DFT results

| Crystal | Space group | Case | Method | Volume [Å³/atom] | observed |
|---|---|---|---|---|---|
| silicon(IV) oxide (SiO₂) | No. 141 | started as I41/amd | PBEsol | 20.1 | SiO2 (P3221): volume 12.56 Å³/atom (diffraction) |